Computed values

Within DFT-LDA, Al1 Ga2 P2 Sb1 [P3m1, trigonal] (remark: without LO-TO splitting) is found to have a highest Γ-point phonon frequency of 426 cm⁻¹.
α-CaF2 (at 4 GPa) was studied in DFT (PBE) (remark: without LO-TO splitting), where its highest Γ-point phonon frequency equals 329 cm⁻¹. When CaF2 (fluorite, Fm-3m) at ambient pressure is measured, the highest zone-centre phonon is 320 cm⁻¹ (Raman spectroscopy).
CuAu-ordered Ga0.5In0.5Sb was studied in PET-OMAD-S (machine-learned potential) (remark: without LO-TO splitting), where its highest Γ-point phonon frequency equals 199 cm⁻¹.
Within DFT (PBEsol), the Ru-Ir-Ag-Cu compound RuIrAgCu [P3m1, trigonal] (remark: without LO-TO splitting) is found to have a highest Γ-point phonon frequency of 259 cm⁻¹.
Within PET-OMAD-S (machine-learned potential), HfMoC [P3m1] (remark: without LO-TO splitting) is found to have a highest Γ-point phonon frequency of 634 cm⁻¹.
Within DFT-LDA, lead zinc selenide (PbZnSe2) [P-4m2, tetragonal] (remark: without LO-TO splitting) is found to have a highest Γ-point phonon frequency of 194 cm⁻¹.
Within DFT (PBEsol), BaCd2P2 [P-3m1] (remark: without LO-TO splitting) is found to have a highest Γ-point phonon frequency of 257 cm⁻¹. As measured, it has a highest zone-centre phonon of 262 cm⁻¹ (powder, Raman).
AlCo2Ag [P4/mmm] was studied in DFT (PBEsol) (remark: without LO-TO splitting), where its highest Γ-point phonon frequency equals 305 cm⁻¹.